DFT results

compound & space group & case & functional & remark & result & expt. \\
\hline
hexagonal lithium iodate & - & - & revPBE & of the electrons alone, at long wavelengths & refractive index 1.78; optical anisotropy Δn 0.148 & refractive index = 1.86 (single crystal), size of the birefringence = 0.1406 (α, single crystal, at 1060 nm) \\
monoclinic RbInS$_{2}$ & C2/c, #15 & - & r2SCAN & - & lattice parameter along the a axis 11.181 Å; cell length b 11.181 Å; c-axis lattice parameter 15.715 Å; β 100.26 ° & a = 11.065, b = 11.064, c = 15.58 Å (single crystal, 153 K, single-crystal X-ray diffraction, on the paper's own axes) \\
delta-hafnium(III) nitride & - & - & optB86b-vdW & - & longitudinal wave velocity v$_{l}$ 6.00 km s⁻¹; shear wave velocity 3.40 km s⁻¹; Θ$_{D}$ 490 K & Debye temperature = 291 K (NaCl type, 298 K, diffraction, X-ray Debye-Waller factors) \\
corundum-type dititanium trioxide & - & - & revPBE & - & heat of formation -2.71 eV per atom & formation enthalpy = -1520 kJ/mol (α, 298 K) \\
tetragonal CeB$_{4}$ (cerium tetraboride) & P4/mbm, #127 & - & PBE0 & - & net magnetic moment μ 0.00 μB/atom & - \\
Sr2PbO4-type dicadmium stannate & - & - & optB88-vdW & - & cell volume per atom 13.0 Å3/atom & volume = 12.51 Å³/atom (diffraction) \\
orthorhombic BaZn$_{2}$As$_{2}$ & - & using the r²SCAN-relaxed structure & PBE0 & - & theoretical VBM–CBM gap 1.39 eV & BaZn2As2 (tetragonal ThCr2Si2-type (beta), I4/mmm): band gap = 0.23 eV (ceramic, four-probe dc conductivity) \\
double perovskite tricalcium tungstate & - & - & r2SCAN & - & heat of formation -3.06 eV per atom & formation enthalpy = -2933 kJ/mol (298 K) \\
orthorhombic Fe$_{4}$O$_{5}$ & Cmcm, #63 & - & r2SCAN+D3 & - & Fe spin moment 3.67 μB; O spin moment 0.20 μB & - \\
filled skutterudite LaOs$_{4}$Sb$_{12}$ & - & - & rVV10 & - & cell volume per atom 25.5 Å3/atom & - \\
FeB-type lanthanum monosilicide & - & - & PET-OMat (a learned potential that was trained on PBE), at its own relaxed structure and not DFT's & - & cell volume per atom 25.6 Å3/atom & volume = 25.16 Å³/atom (diffraction) \\
perovskite YTiO$_{3}$ & - & - & r2SCAN+U & - & bulk modulus B$_{0}$ 188 GPa & bulk modulus = 163 GPa (orthorhombic perovskite (GdFeO3 type), 295 K, synchrotron powder XRD in diamond-anvil cell) \\